Calculated properties

* NaBeSb [P63/mmc, no. 194]: DFT-r2SCAN volume 23.1 Å³ per atom [measured: volume 23.10 Å³/atom (diffraction)]
* Sn2(BO3)I [P321, no. 150]: r2SCAN+rVV10 volume 20.9 Å³ per atom